Simulation summary

Q: What does GGA-PBEsol give for V₃Mn in P4/mmm?
A: The C13 is 144.3 GPa, the C33 is 371.3 GPa, the C44 is 75.84 GPa, the νH is 0.325, the polycrystalline longitudinal elastic wave velocity vl is 7.006 km s⁻¹ and the isotropic aggregate VS is 3.569 km s⁻¹.

Q: What does GFN1-xTB (tight binding) give for B₂NP in P-4m2 (-1% biaxial strain parallel to (001))?
A: The average volume per atom is 8.7 Å3/atom.

Q: What does r²SCAN give for Al2S2Te in I41md?
A: The εs is 7.3.

Task: estimate the r²SCAN+rVV10 result for Ta₆PtAg in Pm-3.
Answer: heat of formation -0.11 eV/atom

Q: What does r²SCAN give for CsTlIn₂I₄ in P2/m (+0.5% uniaxial strain parallel to [010])?
A: The elastic strain energy is 0.028 meV/atom and the axial stress under uniaxial loading (tensile positive) is 0.038 GPa.

Task: estimate the r²SCAN result for Pt5Al in P-62m.
Answer: lowest q = 0 optical phonon frequency ν_opt (minus sign if imaginary) 65.92 cm^-1

Task: estimate the r²SCAN result for GeSiO₄ in Cmmm.
Answer: average volume per atom 8.5 Å3/atom

Q: What does GW (G0W0@r²SCAN) give for In₂Al₂PSb₃ in P-4m2?
A: The calculated direct band gap is 1.127 eV.

Q: What does HSE give for Cs5RbAu4I2 in C2/m?
A: The highest Γ-point phonon frequency of the simulation cell is 75.57 cm^-1 and the Cs₃Au₂I–Rb₃Au₂I mixing energy (Immm endmembers as reference) is 0.934 meV/atom.

Q: What does HSE give for BSi₂P in I-42d (P = 6 GPa)?
A: The calculated band gap is 0.85 eV.

Q: What does r²SCAN give for TiCrNiAl in F-43m (+1.2% uniaxial strain parallel to [001])?
A: The maximum site-projected spin moment is 3.589 μB, the elastic strain energy is 0.549 meV/atom and the axial stress under uniaxial loading (tensile positive) is 1.037 GPa.

Task: estimate the PBEsol+DMFT result for KNbS₃ in R-3.
Answer: largest screened d-shell local moment in the paramagnetic phase 0.000 μB and largest instantaneous d-shell magnetic moment 1.611 μB

Task: estimate the GFN1-xTB (tight binding) result for carbon in R-3m (+3.6% axial strain along [0001] at fixed cross-section).
Answer: elastic strain energy 0.803 meV/atom and axial stress under uniaxial loading (tensile positive) 0.762 GPa

Q: What does B3LYP give for Ag₂CdGeS₄ in I-42m (-1% uniaxial strain parallel to [100])?
A: The calculated band gap is 1.94 eV.
In experiments on unstrained Ag2CdGeS4 (Pna21), the band gap is 2.32 eV (UV/vis/NIR diffuse reflectance).

Q: What does DFT-LDA give for V₃Ni₂ in I4/mmm?
A: The DOS within ~0.2 eV of EF is 0.932 states/eV per atom.

Task: estimate the PET-OMAD-S (machine-learned potential) result for YAgCuSi₂ in I-4m2.
Answer: bulk modulus K 110 GPa